Calculated properties

compound & symmetry & system & theory & remark & result & experiment \\
\hline
Cu$_{2}$Ni & P-3m1, no. 164 & - & DFT (PBEsol) & - & density of states within about 0.2 eV of the Fermi level 0.587 states/eV per atom; mean Fermi velocity 4.793 10⁵ m/s & - \\
RuOCl$_{2}$ & Immm, no. 71 & 4 GPa & r2SCAN+rVV10 & - & density of states within about 0.2 eV of the Fermi level 0.238 states/eV per atom; mean Fermi velocity 7.377 10⁵ m/s & - \\
Mg$_{2}$TiSiN$_{4}$ & Pmc2$_{1}$, no. 26 & - & SevenNet-l3i5 (machine-learned potential) & - & shear modulus (Hill average) 68.20 GPa; Young's modulus (Hill average) 176.6 GPa; highest zone-centre vibration of the computed cell 840.6 cm⁻¹; energy relative to the Pmn21 order -3.476 meV/atom; Poisson's ratio (Hill average) 0.295; longitudinal speed of sound in a polycrystal 8.546 km/s & - \\
Si$_{2}$CN$_{4}$ & Aea2, no. 41 & -0.5% uniaxial strain parallel to [010] & DFT (PBEsol) & - & volume 13.4 Å³/atom & - \\
Sc$_{2}$MnCuGa$_{4}$ & Amm2, no. 38 & - & GAM & - & net magnetic moment 0.34 μB/atom & - \\
BaNbS$_{3}$ & Pm-3m, no. 221 & (001) in-plane biaxial strain of +1.5%, no out-of-plane cell relaxation & AM05 & - & theoretical band gap 0.00 eV & - \\
trigonal UCu₂F₆ & P321, trigonal & - & DFT (PBEsol) & - & largest spin moment on one atom 1.781 μB & - \\
NbAs$_{2}$ & C2/m, no. 12 & (001) in-plane biaxial strain of +2.4%, no out-of-plane cell relaxation & DFT (PBEsol) & - & energy relative to the unstrained cell 20.41 meV/atom; mean in-plane stress, positive in tension 7.404 GPa & - \\
C4Cl3CoO4Pb & R3 & on the lattice of C4Cl3CoO4Ge & HSE06+D3 & - & mean distance to the nearest neighbour 1.584 Å; mean distance from the Pb site to its 4 nearest neighbours 2.464 Å & - \\
ordered In$_{0.125}$Ga$_{0.875}$Te$_{0.375}$Se$_{0.625}$ & P3m1, no. 156 & +3% equibiaxial strain in (0001) & PET-OMat-S+D3(BJ) (machine-learned potential) & - & energy relative to the unstrained cell 12.93 meV/atom; mean in-plane stress, positive in tension 2.440 GPa & - \\
CuZnGaSe3 & Cc & - & r2SCAN meta-GGA & - & hole mass (harmonic mean over directions) 0.261 m_e; energy relative to the Cm order with 71% unlike pairs -1.410 meV/atom & - \\
Bi$_{2}$SbGaTe$_{6}$ & R3m, no. 160 & - & DFT-LDA & doubtful: it includes the strain energy of another functional's geometry & formation energy -0.15 eV/atom & - \\
RbPrSe2 & R-3m & at 0.5 GPa & CHGNet 0.3.0 (machine-learned potential) & - & volume 33.4 Å³/atom & RbPrSe2 (R-3m) at ambient pressure: volume 32.34 Å³/atom (153 K, diffraction) \\
Hf$_{2}$ZrSnSe$_{8}$ & C2/m, no. 12 & - & rev-vdW-DF2 & - & formation energy -1.05 eV/atom & - \\
CdI2-type HfSe$_{2}$ & - & [11-20], [1-100] shear strain component = +2.25% & MACE-MPA-0+D3(BJ) (machine-learned potential) & - & energy relative to the unstrained cell 1.895 meV/atom; shear stress 1.127 GPa & - \\
MnCrP$_{2}$ & P6$_{3}$/mmc, no. 194 & lattice parameters set to MnWP$_{2}$ values & AM05 & - & net magnetic moment 0.41 μB/atom & - \\